Calculated properties

With r2SCAN+D4, we obtain for rocksalt EuS a calculated band gap Eg of 0.00 eV. Experimentally, it has a band gap of 1.65 eV (bulk). With r²SCAN, we obtain for claudetite (As₂O₃) a calculated band gap Eg of 4.33 eV. When it is measured, the band gap is 4.0 eV (monoclinic). With B3LYP, we obtain for orthorhombic Cl1 Li1 O4 (Pnma, #62) a calculated band gap Eg of 8.38 eV. Calculations on orthorhombic Cu2 Rb1 S4 V1 (Ama2, #40) with B3LYP yield a calculated band gap Eg of 2.52 eV. Experimentally, it has a band gap of 1.45 eV (optical measurement).